r²SCAN+rVV10 gives ScInSe₃ [P6₃mc, #186] a mean atomic volume of 26.6 Å3/atom. DFT (r2SCAN) predicts that Sr₃MgGeP₄ [Pc, #7] has a mean atomic volume of 25.8 Å3/atom. DFT-PBEsol gives K4InTi4SbTe8 [P3m1] a mean atomic volume of 29.6 Å3/atom. r²SCAN+rVV10 gives VRh [Pm-3m] a mean atomic volume of 13.8 Å3/atom. When VRh (P4/mmm) is measured, the volume is 13.58 Å³/atom (diffraction). r²SCAN0 gives Li2BeCl4 [P-42c] a mean atomic volume of 27.4 Å3/atom. DFT (r2SCAN) predicts that Fe₂PdSi₂ [C2/m, #12] has a mean atomic volume of 13.5 Å3/atom. DFT (r2SCAN) predicts that TiIrO₄ [Cmmm, #65] has a mean atomic volume of 10.6 Å3/atom. DFT (r2SCAN) gives MnCoGe₂ [P2₁/m, #11] a mean atomic volume of 15.1 Å3/atom. DFT (r2SCAN) predicts that Ni3Cu [I4/mmm] has a mean atomic volume of 10.7 Å3/atom. DFT (r2SCAN) gives Ta3V [C2/m] a mean atomic volume of 17.1 Å3/atom. DFT (r2SCAN) predicts that YV₄S₈ [P6₃/mmc, #194] has a mean atomic volume of 18.9 Å3/atom. r²SCAN+U gives LiV4O4F [I4/m] a mean atomic volume of 10.0 Å3/atom.